At the r2SCAN meta-GGA level, cubic TiMnRu2 (Fm-3m, No. 225) shows a ΔEf of -0.4 eV atom⁻¹. At the r2SCAN meta-GGA level, the (10-11) face of hexagonal ScMgCF (P63mc, No. 186) (remark: may be polar) shows a surface formation energy of 1.5 J/m². At the r2SCAN meta-GGA level, ScMoO2 (P-1) (no spin) shows a ΔEf of -2.6 eV atom⁻¹. At the r2SCAN meta-GGA level, orthorhombic Zr2Zn2In (Cmmm, No. 65) (spin-restricted) shows a mean atomic volume of 19 Å3/atom. According to r2SCAN meta-GGA, orthorhombic Mo2CoNiPt3 (Imm2, No. 44) has a crystal density of 15.01 g/cm3, a decomposition energy ΔEd (compound minus competing phases) of 102 meV atom⁻¹, a cohesion energy of 5.55 eV atom⁻¹ and a N(EF) of 0.74 per eV per atom. At the r2SCAN meta-GGA level, trigonal Ca(BrO3)2 (P-3, No. 147) shows a total magnetic moment per atom of 0.0 μ_B/atom. At the r2SCAN meta-GGA level, MnGa3 (P42/mnm) shows an energy gain ΔE of the spin-spiral (SS) state vs. the lowest collinear state of 0.0 meV per magnetic atom, an angular deviation δθ from collinearity for the nearest twisted spin pair in the magnetic spiral of 0.00 deg and a spin rotation per unit length along the spiral propagation direction of 0 ° per nm. At the HSE06 hybrid DFT level, orthorhombic Zn2SbN3 (Imm2, No. 44) shows a calculated Eg of 0.9 eV. As measured, Zn2SbN3 (alloy, P63mc) has a band gap of 1.55 eV (film, 4.25 K, near-band-edge photoluminescence). According to spin-polarised G₀W₀@HSE06 (with r²SCAN+U's spin-orbit coupling added), monoclinic CuCd3O4 (C2/m, No. 12) (start: HSE06) has a QP band gap Eg (G0W0/HSE06, with SOC) of 1.83 eV, a conduction band edge spin splitting (HSE06+G0W0 with SOC) of 0.00 eV and an onset of unoccupied d states measured from EC (G0W0+SOC, HSE06 starting point) of 2.04 eV. According to r²SCAN+rVV10, tetragonal Ba2Zn4Mn2As2Te5 (I-4m2, No. 119) has a rigidity modulus of 21 GPa and an E of 54 GPa. At the r2SCAN meta-GGA level, GeReS3 (P21/c) shows a ΔEf of -0.4 eV atom⁻¹. At the r2SCAN meta-GGA level, orthorhombic SmRu2B2 (Fddd, No. 70) shows a compression modulus of 188 GPa.